LaAlTeO6 [P312] | HSE06 | calculated minimum direct band gap: 5.90 eV | calculated SOC-corrected band gap: 5.62 eV | theoretical density: 5.58 g/cm³ | ΔE vs. competing phases: -37 meV per atom
HgP2 [Pna21] | HSE06 | calculated minimum direct band gap: 2.09 eV
NaGaSb4 [Pc] | r2SCAN+rVV10 | calculated minimum direct band gap: 0.66 eV
Bi2OF4 [R-3m] | HSE06+D3 | calculated minimum direct band gap: 5.30 eV | theoretical density: 7.52 g/cm³ | ΔE vs. competing phases: 113 meV per atom
Ga2OF4 [P21/c] | HSE06 | calculated minimum direct band gap: 4.99 eV
(SF3)(BF4) [P213] | HSE06 | calculated minimum direct band gap: 7.69 eV
Sb2Se5 [Ama2] | HSE06 | calculated minimum direct band gap: 1.33 eV
MgHgAs8 [C2221] | HSE06 | calculated minimum direct band gap: 0.32 eV
Ge2As2TeSe4 [P-3m1] | HSE06+D3 | calculated minimum direct band gap: 0.53 eV | theoretical density: 6.15 g/cm³
La2Be2GeO7 [P-421m] | HSE06 | calculated minimum direct band gap: 6.01 eV | calculated SOC-corrected band gap: 5.99 eV | theoretical density: 5.48 g/cm³ | ΔE vs. competing phases: -21 meV per atom
Cs3SrBiZrTe3 [P21/c] | HSE06 | calculated minimum direct band gap: 1.94 eV
Na2PdH4 [Cmce] | HSE06 | calculated minimum direct band gap: 1.30 eV
K3LiSi4 [P21/c] | HSE06 | calculated minimum direct band gap: 2.00 eV
KCl [P63/mmc] | HSE06 | calculated minimum direct band gap: 6.10 eV [observed: KCl (Fm-3m): band gap = 8.4 eV (direct)]
VSbO4 [I41md] | r2SCANh | calculated minimum direct band gap: 2.07 eV | theoretical density: 6.01 g/cm³ | ΔE vs. competing phases: -20 meV per atom [observed: VSbO4 (P42/mnm): density = 5980 kg/m³]
ZnBeTe2 [I-42d] | HSE06 | calculated minimum direct band gap: 2.85 eV | calculated SOC-corrected band gap: 2.46 eV | theoretical density: 5.38 g/cm³ | ΔE vs. competing phases: 11 meV per atom
Al4As2S3 [Pna21] | HSE06 | calculated minimum direct band gap: 3.53 eV
Hg2As3P [C2] | HSE06 | calculated minimum direct band gap: 1.20 eV
Fe3Ru3Al4Si6 [P-4n2] | HSE06 | calculated minimum direct band gap: 1.19 eV
chalcopyrite ZnGeN2 | HSE06 | calculated minimum direct band gap: 2.96 eV | calculated SOC-corrected band gap: 2.96 eV [observed: ZnGeN2 (Pna21): band gap = 3.42 eV (powder), band gap = 3.3 eV (approximate value)]
K2Hg2Sb2Te5S [Pmn21] | r2SCANh | calculated minimum direct band gap: 1.53 eV | theoretical density: 5.23 g/cm³ | ΔE vs. competing phases: 21 meV per atom
Ba2MoO5 [P212121] | r²SCAN | calculated minimum direct band gap: 3.14 eV
LiCa3Mg5P5S [P3m1] | HSE06 | calculated minimum direct band gap: 3.00 eV | ΔE vs. competing phases: 14 meV per atom
CuAu-ordered InAlAs2 | HSE06 | calculated minimum direct band gap: 1.53 eV | calculated SOC-corrected band gap: 1.42 eV